Computed values

With DFT-r2SCAN, we obtain for a sheet of AlCl3 (+2% biaxial strain in its plane) a lowest zone-center optical phonon frequency (negative if imaginary) of 107.4 cm^-1. With DFT-PBEsol, we obtain for Rb2Pd3Se4 [Fddd] (+1% uniaxial strain along [010]) a cell volume per atom of 26.4 Å^3/atom. With r2SCAN+rVV10, we obtain for galena (PbS) [#225] (starting from the Pmmn structure) a formation energy of -0.74 eV atom⁻¹. As measured, it has a formation enthalpy of -100.4 kJ/mol (298 K). Calculations on HgInO2 [R-3m] with DFT-PBEsol yield a cell volume per atom of 15.8 Å^3/atom. With DFT-r2SCAN, we obtain for FeSi-type RuGe a theoretical electronic band gap of 0.19 eV. Experimentally, RuGe (P213) has a band gap of 0.15 eV (B20 cubic, ceramic, electrical resistivity). With PBE+D3(BJ), we obtain for HfSSe [#156] a static εr of 35.4. Experimentally, HfSSe (CdI2 type, P-3m1) has a static permittivity of 37 (in the basal plane, 298 K, from oscillator fit to reflectance, infrared reflectance). Calculations on 2H-Ge (shear strain of +3% between the [1-100] and [0001] directions) with GFN1-xTB (tight binding) yield a lowest zone-center optical phonon frequency (negative if imaginary) of 49.16 cm^-1. Calculations on half-Heusler BiNiMg [#216] with DFT-r2SCAN yield an average DOS within approximately ±0.2 eV of the Fermi level of 0.475 states/eV per atom and a ⟨vF⟩ of 6.923 10⁵ m/s. Calculations on La3LiAu2O6 [C2/m] with revPBE yield an average electron effective mass of 2.01 mₑ. Calculations on HfN [#194] with DFT (LDA) yield a cell volume per atom of 11.6 Å^3/atom. Experimentally, HfN (Fm-3m) has a volume of 11.53 Å³/atom (diffraction). Calculations on cubic KBH4 [#216] (-2% strain applied along the [110] axis) with SevenNet-l3i5 (machine-learned potential) yield a strain energy of 0.288 meV atom⁻¹ and an axial stress under uniaxial loading (tensile positive) of -0.369 GPa. Calculations on Al2AsSb [#160] ((0001)-plane biaxial strain: -0.75%) with PW91 yield a theoretical electronic band gap of 0.40 eV. With DFT-PBE, we obtain for TiHfPb2O6 [#25] a cell volume per atom of 13.9 Å^3/atom. With DFT-r2SCAN, we obtain for Ti2PbSrO6 [#123] ((001)-plane biaxial strain: +1.5%) a strain energy of 5.622 meV atom⁻¹ and a mean in-plane normal stress in the tension-positive convention of 5.128 GPa. Calculations on CaBaF4 [#123] ((001)-plane biaxial strain: +2%) with DFT (LDA) yield a strain energy of 5.267 meV atom⁻¹ and a mean in-plane normal stress in the tension-positive convention of 2.685 GPa. With DFT-PBE, we obtain for VMo3S8 [#187] (remark: doubtful: it includes the strain energy of another functional's geometry) a formation energy of -0.87 eV atom⁻¹.